The neutral Cl vacancy (V$_{\mathrm{Cl}}$) in a sheet of Cu$_2$WP$_2$Cl$_2$ (28-atom cell) was studied in PBE, where its calculated max. energy gap near E$_F$ equals 0.597 eV and its calculated gap between the highest occupied and lowest unoccupied levels equals 0.134 eV.
Within vdW-DF2, the (110) face of chalcopyrite copper gallium selenide (3.9 Å film) is found to have an electron affinity of 3.7 eV. In the lab, CuGaSe2 (I-42d) shows an electron affinity of 4 eV.
Within PBEsol, the (001) face of GeSiO$_4$ (P$\bar{4}$2$_1$m, #113) (5.6 Å film) is found to have an average nearest-neighbor distance of 1.693 Å, a slab thickness d between the centres of the outermost atoms of 5.707 Å and a minimum interatomic distance of 1.672 Å.
Within LDA, C38-type manganese aluminum germanide is found to have a density of electronic states g(E) within roughly 0.4 eV on either side of the Fermi level of 0.642 states/eV per atom, a degree of spin polarisation around E$_F$ of -45.39 % and a maximum local spin moment of 1.649 μ_B. In the lab, MnAlGe (P4/nmm) shows an ordered moment of 1.7 μB (Cu2Sb type, for Mn, M(I) site).
Ag$_3$Cl$_2$F (I4/mmm, #139) was studied in PBE, where its ΔH$_f$ equals -0.7 eV per atom.
ferruccite (sodium fluoborate) was studied in PBEsol, where its volume equals 12 Å³ per atom. Experimentally, it has a volume of 12.11 Å³/atom (diffraction).
Within PBE, Mg$_3$Ag (Immm, #71) is found to have a theoretical density of 3.679 g cm⁻³, an average nearest-neighbor distance of 2.863 Å, a unit cell dimension a of 3.442 Å, a lattice constant b of 4.863 Å, a unit-cell parameter c of 9.749 Å and a mean nearest-neighbour (NN) distance of magnesium for a coordination number of 12 of 3.129 Å.
Na4SiGeS5O (Cm) was studied in r²SCAN (remark: doubtful: it includes the strain energy of another functional's geometry), where its ΔH$_f$ equals -1.3 eV per atom.
Within PBEsol, the (110) face of double perovskite Ba$_2$CaMoO$_6$ (11.8 Å film) is found to have an average nearest-neighbor distance of 2.111 Å, a slab thickness d between the centres of the outermost atoms of 11.21 Å and a minimum interatomic distance of 1.774 Å.
Within PBEsol, the (11$\bar{2}$0) face of BeCdSSe (R3m, #160) (7.7 Å film) is found to have an average nearest-neighbor distance of 2.189 Å, a slab thickness d between the centres of the outermost atoms of 6.492 Å and a minimum interatomic distance of 2.008 Å.
Within PBE, Mg₂AgCuAs₂ (P-4m2, No. 115) is found to have a unit cell dimension a of 4.061 Å and a unit-cell parameter c of 6.630 Å.
Within PBE, PtAu (P4/mmm) is found to have a density of electronic states g(E) within roughly 0.2 eV on either side of the Fermi level of 1.036 states/eV per atom.
ZnCd$_7$S$_4$Se$_3$Te (Pm, #6) was studied in Stillinger-Weber (force field), where its volume equals 26 Å³ per atom.
Within PBE, FeNiB2 (Pmc21) is found to have a density of electronic states g(E) within roughly 0.4 eV on either side of the Fermi level of 0.450 states/eV per atom.
Within PET-MAD-S 1.6 (machine-learned potential), TaWN$_2$ (P$\bar{6}$m2, #187) is found to have a volume of 10 Å³ per atom.
rutile VO2 (P42/mnm) was studied in MACE-MPA-0 (machine-learned potential), where its volume equals 10 Å³ per atom. When it is measured, the volume is 9.77 Å³/atom (diffraction).
Within PBE+D3(BJ), a sheet of TaS2 (R-3m) (3 layers) is found to have a workfunction of 5.1 eV. Experiment gives TaS2 (P63/mmc) a work function of 5.6 eV.
The (010) surface of SnSiO4 (Cmmm) (16.1 Å film) was studied in PW91 (remark: doubtful: it includes the strain energy of another functional's geometry), where its γ$_{surf}$ equals 1.2 J/m2.
The (001) face of B31 manganese monophosphide (8.8 Å film) was studied in MS2 (remark: doubtful: it includes the strain energy of another functional's geometry), where its γ$_{surf}$ equals 2.0 J/m2.
Within LDA, RbLaF$_4$ (R$\bar{3}$m, #166) is found to have a calculated energy gap of 6.6 eV.
The (010) face of WMoSi$_4$ (Cmmm, #65) (15.6 Å film) was studied in PBEsol, where its γ$_{surf}$ equals 2.7 J/m2.
Nb$_3$RuN$_4$ (P3m1, #156) (under -0.75% of biaxial strain in the (0001) plane) was studied in r²SCAN, where its density of electronic states g(E) within roughly 0.4 eV on either side of the Fermi level equals 0.442 states/eV per atom.
A neutral O interstitial (O$_{\mathrm{i}}$) in wurtzite indium(III) nitride (P6$_3$mc, #186) (36-atom cell, In-rich) was studied in MACE-MPA-0+D3(BJ) (machine-learned potential), where its defect formation energy equals 0.4 eV.
Within LDA, C substituting for P (C$_{\mathrm{P}}$) (site 3 of 6) in Ga$_5$BP$_6$ (P3m1, #156) (1 in 18) (remark: doubtful: it includes the strain energy of another functional's geometry) is found to have a substitutional energy of 2.2 eV.
Within PET-OMAD-S (machine-learned potential), cadmium germanium nitride (CdGeN$_2$) (P3m1, #156) is found to have a lowest zone-centre optic mode frequency (negative when imaginary) of 85.77 1/cm.
Within PBEsol, Ti substituting for Zr (Ti$_{\mathrm{Zr}}$) in cubic zirconium mononitride (1 in 16) is found to have a unit cell dimension a of 4.535 Å, a mean dopant-site bond length (CN = 6) of 2.222 Å and a relative change in volume per atom of -1.150 %.
Within PBE, the (0001) face of hexagonal close-packed ruthenium metal (6.4 Å film) is found to have a workfunction of 5.0 eV. In experiments on it, the work function is 5.4 eV (hcp, single crystal, (0001) face).
The (100) face of stishovite (silicon dioxide) (8.4 Å film) was studied in RPBE, where its E$_{vac}$ − E$_{VBM}$ equals 8.5 eV. In experiments on SiO2 (amorphous), the ionisation energy is 9.4 eV.
The (001) face of Ni$_2$GeSi (P2$_1$, #4) (4.7 Å film) was studied in PET-OMat-S (machine-learned potential), where its γ$_{surf}$ equals 0.6 J/m2.
Within PBE, ZrSc$_2$Ru$_3$P$_3$ (Amm2, #38) is found to have a volume of 15 Å³ per atom.
Within rev-vdW-DF2, a sheet of BN (Fmm2) (2 layers) is found to have an effective mass of electrons of 0.45 mₑ.
Within PBEsol, the neutral H vacancy (V$_{\mathrm{H}}$) in nickel monohydride (NiH) (Fm$\bar{3}$m, #225) (32-atom cell, H-rich) is found to have a defect formation energy of 0.4 eV.